PBEsol predicts that orthorhombic Mg₂Cd₂SSe₂Te (Amm2) has a directionally averaged hole effective mass (harmonic mean) of 0.331 m_e.
BLYP+D3 gives orthorhombic Cu₂CdSiS₂Se₂ (Fmm2) a directionally averaged hole effective mass (harmonic mean) of 0.440 m_e.
HSE06 gives ilmenite-type CaSnO₃ (remark: doubtful) a directionally averaged hole effective mass (harmonic mean) of 2.174 m_e.
OFR2 gives CaGeAs2 (I-42d) a directionally averaged hole effective mass (harmonic mean) of 0.252 m_e.
PBEsol predicts that B3 AlP has a directionally averaged hole effective mass (harmonic mean) of 0.343 m_e.
PBEsol predicts that monoclinic Cs₂Hg₂Se₃ (C2/m) (remark: doubtful: the gap is so narrow that the bands may be inverted) has a directionally averaged hole effective mass (harmonic mean) of 0.272 m_e.
AM05+U predicts that monoclinic Cd₅HgS₃Te₃ (Cm) (remark: doubtful: the gap is so narrow that the bands may be inverted) has a directionally averaged hole effective mass (harmonic mean) of 0.114 m_e.
SG4 gives γ-TeO2 (P212121) (-1% uniaxial strain along [001]) a directionally averaged hole effective mass (harmonic mean) of 2.960 m_e, a median energy of optical transitions of 5.953 eV, an E_strained − E_unstrained of 0.292 meV/atom and a σ_uniaxial (tensile > 0) of -0.407 GPa.
r2SCAN gives cubic Ag₂HfSO₆ (Fm3̄m) (remark: doubtful) a directionally averaged hole effective mass (harmonic mean) of 3.373 m_e.
PBEsol gives rhombohedral Zn₃InAlSe₆ (R3) (-1.5% biaxial strain in the (0001) plane) a directionally averaged hole effective mass (harmonic mean) of 1.101 m_e, a median energy of optical transitions of 5.007 eV, an E_strained − E_unstrained of 3.500 meV/atom and an average of the two in-plane principal stresses (tension taken as positive) of -1.501 GPa.
LMBJ predicts that tetragonal Na₂TeO₄ (I4/mmm) has a directionally averaged hole effective mass (harmonic mean) of 2.977 m_e.
HLE17 gives Ba3ZnP2O (P4/mmm) a directionally averaged hole effective mass (harmonic mean) of 0.526 m_e.
LDA gives tetragonal Li₅PO (P4/mmm) a directionally averaged hole effective mass (harmonic mean) of 0.365 m_e.
SOGGA predicts that WMo2Se4Te2 (P3m1) (+3.6% uniaxial strain along [11-20]) has a directionally averaged hole effective mass (harmonic mean) of 0.602 m_e.
MVS gives rhombohedral ZnAl₄Sb₄S (R3m) (on the lattice of ZnAl4As4S) a directionally averaged hole effective mass (harmonic mean) of 0.318 m_e.
Experiment gives unstrained KFeSe2 (C2/c) an ordered moment of 3 μB (powder, for Fe, neutron diffraction). r2SCAN predicts that monoclinic KFeSe₂ (C2/c) (+1.5% biaxial strain in the (001) plane, other dimensions held) has a directionally averaged hole effective mass (harmonic mean) of 1.071 m_e, a highest spin magnetic moment among all atomic sites of 3.391 μ_B, an E_strained − E_unstrained of 1.292 meV/atom and an average of the two in-plane principal stresses (tension taken as positive) of 0.542 GPa.